Calculated properties

formula & space group & theory & remark & result & experiment \\
\hline
CoBeB & P-62m & DFT-r2SCAN & - & calculated bandgap 0.00 eV & - \\
KAsP₂O₇ & C2, No. 5 & DFT-HSE06 & - & calculated bandgap 6.24 eV & - \\
Ba₆PdTi₂O₁₁ & Immm, No. 71 & DFT-r2SCAN & - & magnetization M 0.00 μ_B/atom & - \\
TiSnO₃ & R3m, No. 160 & r2SCANh & without LO-TO splitting & maximum zone-center phonon frequency (no LO-TO splitting) 627 cm^-1 & TiSnO3 (R-3): highest zone-centre phonon = 706 cm⁻¹ (powder, 300 K, Raman) \\
ScZrN₂ & R-3m, No. 166 & r2SCAN+rVV10 & - & magnetization M 0.00 μ_B/atom & - \\
Nb₂Mo₂O₁₁ & P-1, No. 2 & r2SCAN+U & - & density 4.34 g cm⁻³; ΔE vs. competing phases 11 meV atom⁻¹ & - \\
LiCu₂O₃ & Cc, No. 9 & DFT-r2SCAN & - & ΔEf -1.09 eV atom⁻¹ & - \\
Tl2TeCl6 & Fm-3m & r2SCAN+rVV10 & - & G 10 GPa; Young's modulus E 27 GPa & - \\
ZnSnSb₂ & I-42d, No. 122 & HSE06+D3 & - & calculated min. direct gap 0.78 eV; density 5.89 g cm⁻³; ΔE vs. competing phases -3 meV atom⁻¹ & band gap = 0.4 eV (chalcopyrite, 298 K), density = 5.752 g/cm³ (chalcopyrite, X-ray) \\
RuBeSi & Fdd2, No. 43 & DFT-r2SCAN & - & bulk modulus B 231 GPa & - \\
SrZr₂N₃ & P-3m1, No. 164 & r2SCAN+rVV10 & - & magnetization M 0.00 μ_B/atom & - \\
Sr₇Mn₄O₁₅ & I4/mmm, No. 139 & r2SCAN+U & - & thermal-conductivity-weighted median phonon mean free path Λ50 at 300 K (Boltzmann transport, r2SCAN with Hubbard U) 26.7 nm; relative weight of four-phonon processes in the scattering of heat-conducting phonons at 300 K (r2SCAN+U Boltzmann transport) 8.1 % & - \\
Rh₂Pt & Immm, No. 71 & G0W0 from r2SCAN & - & excited-electron lifetime at 2 eV from one-shot GW 3.7 fs; electron IMFP at 2 eV (G0W0) 4.8 nm; electron IMFP at 5 eV (G0W0) 2.5 nm; hot-hole lifetime at 2 eV (G0W0) 2.6 fs; hole IMFP at 2 eV (G0W0) 1.3 nm & - \\
Co2Sn5 & C2/c & DFT-r2SCAN & - & density 8.46 g cm⁻³; ΔE vs. competing phases 179 meV atom⁻¹; energy of cohesion 3.50 eV atom⁻¹; DOS at the Fermi level 0.51 per eV per atom & - \\
Li3Zn & Pm-3m & DFT-r2SCAN & - & density 2.16 g cm⁻³; energy of cohesion 1.61 eV atom⁻¹; DOS at the Fermi level 0.392 per eV per atom & - \\
Sn₇Sb₂Te₂ & R-3m, No. 166 & DFT-PBEsol & - & mean atomic volume 29.2 Å³ per atom & - \\